First-principles data

[LDA] GaAlO3 [R-3]: computed direct band gap = 4.533 eV [experiment: GaAlO3 (alloy, R-3c): band gap = 6.45 eV (film, XPS energy-loss onset)]
[r²SCAN] α-V2O5, [010] axis strained uniaxially by +4.5% (remark: doubtful): computed direct band gap = 2.445 eV [experiment: unstrained V2O5 (Pmmn): smallest direct gap = 2.3 eV (powder, diffuse reflectance)]
[HSE06] Ru5Ag2 [I4/mmm]: computed bandgap energy = 0.00 eV
[PBEsol] TaTiSi3C5 [P3m1]: bulk modulus B = 201 GPa
[rev-vdW-DF2] Hg4Se3Te [Cm]: cell volume per atom = 32.0 A^3/atom
[MACE-MPA-0 (machine-learned potential)] InZnNb4Hf4 [Cmmm]: formation enthalpy = -0.10 eV per atom
[PBEsol] HgAg2SiS2Te2 [Fmm2]: cell volume per atom = 26.1 A^3/atom
[r²SCAN] Al2Ga2Sr2Te5S3 [P1]: mean high-frequency relative permittivity = 5.899, isotropically averaged refractive index n(λ → ∞) = 2.429
[MACE-MPA-0 (machine-learned potential)] Ga5InP3As3 [P3m1], same cell size and shape as InGa5P3Sb3 (remark: without LO-TO splitting): highest-frequency Γ mode without LO–TO splitting = 291 cm⁻¹
[PET-OMat-S+D3(BJ) (machine-learned potential)] SnCa6O8 [Fm-3m], 4.5 GPa: cell volume per atom = 13.9 A^3/atom
[rev-vdW-DF2] Hf2TiAl [P4/mmm]: formation enthalpy = -0.24 eV per atom
[r²SCAN+SOC] HfInSb [P4/nmm]: formation enthalpy = -0.29 eV per atom
[rMS-RPBEl] hexagonal diamond Si [P63/mmc], +1.5% biaxial strain parallel to (0001): cell volume per atom = 20.9 A^3/atom [experiment: unstrained Si (Fd-3m): volume = 20.02 Å³/atom (298 K, diffraction)]
[optB88-vdW] AuPt2Hf3 [P4/mmm]: computed bandgap energy = 0.00 eV
[HSE06] SnPd2Ag [P4mm]: density of electronic states g(E) within roughly 0.2 eV on either side of the Fermi level = 0.355 states/eV per atom
[vdW-DF3-opt2] Cs4TeSe [P4/mmm] (remark: without LO-TO splitting): highest-frequency Γ mode without LO–TO splitting = 96 cm⁻¹
[optB88-vdW] SnTiS2Se2 [Pm], 4 GPa: density of electronic states g(E) within roughly 0.2 eV on either side of the Fermi level = 0.268 states/eV per atom
[PBEsol+SOC] VS2 [R3m]: net magnetic moment μ = 0.24 μB/atom
[PET-OMat-S (machine-learned potential)] NbWC2 [Amm2]: formation enthalpy = -0.19 eV per atom
[HSE06] YAlO3 [R-3]: computed bandgap energy = 6.44 eV
[r²SCAN] AgYSi [P63mc], same cell size and shape as YAgGe (remark: doubtful): electrical resistivity at 300 K = 50.5 μΩ-cm
[LDA] Cu2B2S3Se [C2], +2% biaxial strain parallel to (001): computed bandgap energy = 1.55 eV
[LDA] Cu2PdZn [P4/mmm] (remark: doubtful: the cell and its end members may not have kept one structure): mixing energy relative to PdCu and ZnCu in the Pm-3m structure = -168.2 meV/atom
[LDA] RuNbWV [F-43m], same cell size and shape as VWMoRu: density of electronic states g(E) within roughly 0.2 eV on either side of the Fermi level = 0.654 states/eV per atom